Formula; Space group; Case; experiment; Method; Remark; Electron affinity χ [eV]
tetragonal CuPN2(110) slab; I-42d; 6.2-Å-thick slab; -; r2SCAN; -; 4.0
rhombohedral CdZnO2(11-20) slab; R3m; 3.4-Å-thick slab; -; r2SCAN; -; 3.7
tetragonal Li3AgCl3Br(100) slab; I4mm; 12.9-Å-thick slab; -; PBE; -; 3.2
3R-MoTe2; R3m; sheet, 2 layers; MoTe2 (P63/mmc): electron affinity 4.14 eV (film, 5.6 nm, UPS valence edge combined with the Tauc gap); PBE0@PBE; doubtful; 3.3
orthorhombic ZrTiO4(100) slab; Pmn21; 7.8-Å-thick slab; -; HSE03; -; 3.0
trigonal InGaSbAs(11-20) slab; P3m1; 6.6-Å-thick slab; -; HSE06; -; 4.1
trigonal InGaN2(11-20) slab; P3m1; 10.1-Å-thick slab; -; PBEsol; -; 4.7
ZrO2; P42/nmc; (100) surface, 9.0 Å film; ZrO2 (phase not stated): electron affinity 2.07 eV; PBEsol; -; 2.1
monoclinic GeSi2(100) slab; C2/m; H-terminated 17.7 Å slab; -; HSE06@PBE; -; 3.5
GaP(110) slab; -; 7.8-Å-thick slab; electron affinity 3.74 eV ((110) face, photoemission ionisation energy less the band gap); PBEsol; -; 4.2
orthorhombic SiGe(100) slab; Pmma; H-terminated 3.9 Å slab; -; HSEsol; -; 2.6
GeSi3C3Sn; R3m; (11-20) surface, 8.4 Å film; -; PBE; -; 4.3